DFT results

SnCo2Ti (No. 123) (biaxial ε∥ = -0.5%, (001) plane) was studied in DFT-LDA, where its magnetic moment equals 0.31 Bohr magnetons per atom. Experiment gives unstrained SnCo2Ti (L2_1, Fm-3m) a saturation moment per atom of 0.482 μB.
Within r²SCAN, In2Ni2Co2CdMg (No. 115) (pressurized to 4 GPa) is found to have a magnetic moment of 0.34 Bohr magnetons per atom.
Within MGGAC, CrNaTe2 (No. 164) is found to have a magnetic moment of 0.75 Bohr magnetons per atom. When it is measured, the saturation moment per atom is 0.65 μB (single crystal, in a saturating field, 2 K, SQUID magnetometry).
ordered Ta0.25Nb0.75Fe2 (No. 160) (FM spin arrangement) was studied in GGA-PBEsol, where its magnetic moment equals 0.59 Bohr magnetons per atom.
Within GGA-PBEsol, Co2Ag3Cu2 (C2/m) is found to have a magnetic moment of 0.46 Bohr magnetons per atom.
Fe2ZnAl (I4/mmm) (spins alternating (110) planes) was studied in r²SCAN, where its magnetic moment equals 0.17 Bohr magnetons per atom.
Within DFT-LDA, Cu3Co2Mo3 (No. 155) (at the lattice parameters of Mo3Rh2Cu3) is found to have a magnetic moment of 0.04 Bohr magnetons per atom.
FeRe5 (No. 65) was studied in DFT-LDA, where its magnetic moment equals 0.16 Bohr magnetons per atom.
C6H18Cr2N12 (No. 148) (+1.6% strain applied along the [1-100] axis) was studied in r²SCAN0, where its magnetic moment equals 0.16 Bohr magnetons per atom.
CuCoNiIr (No. 156) was studied in DFT-LDA, where its magnetic moment equals 0.61 Bohr magnetons per atom.
Within WC, L21 Co2FeGe is found to have a magnetic moment of 1.35 Bohr magnetons per atom. Measurements on it find a saturation moment per atom of 1.525 μB (polycrystal, magnetometry).
Cu4As6N12O (I-43m) (at 9 GPa) was studied in r²SCAN, where its magnetic moment equals 0.17 Bohr magnetons per atom.
Within rSCAN, CsOsBr6 (R-3m) (at 4 GPa) is found to have a magnetic moment of 0.38 Bohr magnetons per atom.
Within GGA-PBEsol, IrLa6O12 (No. 148) (biaxial ε∥ = +2%, (0001) plane) is found to have a magnetic moment of 0.16 Bohr magnetons per atom.
SnFe5 (No. 164) (biaxial ε∥ = -4.5%, (0001) plane) was studied in PBEsol+SOC, where its magnetic moment equals 1.78 Bohr magnetons per atom.
ZnNi6Ge (No. 187) was studied in r²SCAN, where its magnetic moment equals 0.22 Bohr magnetons per atom.